First-principles data

Within HSE06 hybrid DFT, tetragonal Ag2BeSnSe4 in I-4 is found to have a computed minimum vertical gap between the valence and conduction bands of 1.43 eV and a computed Eg^SOC of 1.37 eV.

Within r2SCAN meta-GGA, hexagonal Hf5Sn3 in P6_3/mcm is found to have a V/N of 21.8 Å^3/atom. In experiments on it, the volume is 21.79 Å³/atom (diffraction).

Within the study of adsorption in HSE06+D4 (starting from r2SCAN's structures), the (111) surface of L12 Cu3Au in Pm-3m is found to have a HSE06+D4 adsorption energy of sulfur of -1.32 eV.

cubic Bi2Os2O7 in Fd-3m was studied in r2SCAN meta-GGA, where its bulk modulus B equals 198 GPa.

Within r2SCAN+rVV10, rhombohedral SnGe4Te4Se in R3m is found to have a lowest energy change on exchanging the positions of two dissimilar atoms of 0.12 eV.

Within HSE06 hybrid DFT, triclinic Ca3Al3N5 in P-1 is found to have a computed band-gap energy of 3.85 eV.

Within RPBE, a (0001) slab of rhombohedral Zr5Sn2C3 in R-3m (slab: large) is found to have a H adsorption energy (RPBE) of -1.206 eV.

Within r2SCAN meta-GGA, a (0001) slab of layered lithium niobite is found to have a γ_surf of 1.14 J/m^2.